Calculated properties

Q: What does HSE give for alpha-SnS (Pnma) (-3% biaxial strain in the (001) plane)?
A: The average volume per atom is 25.0 Å³ per atom.
When unstrained SnS (Pnma) is measured, the volume is 24.54 Å³/atom (diffraction).

Q: What does MACE-MPA-0 (machine-learned potential) give for hexagonal TaZn3 (P-6m2, #187)?
A: The average volume per atom is 15.8 Å³ per atom.

Task: estimate the vdW-DF result for tetragonal Ta2Se (P4/nmm, #129) ((001)-plane biaxial strain: +2%).
Answer: average volume per atom 21.3 Å³ per atom
As measured, unstrained Ta2Se (P4/nmm) has a volume of 18.67 Å³/atom (diffraction).

Task: estimate the Vashishta (force field) result for cubic InP (F-43m, #216) ((110)-plane biaxial strain: -1.5%).
Answer: average volume per atom 24.8 Å³ per atom
As measured, unstrained InP (F-43m) has a volume of 25.41 Å³/atom (diffraction).

Q: What does rVV10 give for rhombohedral CaMgBiCl (R-3m, #166)?
A: The average volume per atom is 28.7 Å³ per atom.

Q: What does r²SCAN give for orthorhombic CdBe3S3Se (Pmm2, #25) (uniaxial [100] strain of +1.5%)?
A: The average volume per atom is 17.6 Å³ per atom.

Q: What does LDA+U give for trigonal Zn2SSe (P3m1, #156)?
A: The average volume per atom is 19.7 Å³ per atom.

Task: estimate the GGA-PBEsol result for trigonal YSc3In2N6 (P3m1, #156) ((10-10)-plane biaxial strain: +4.5%).
Answer: average volume per atom 12.9 Å³ per atom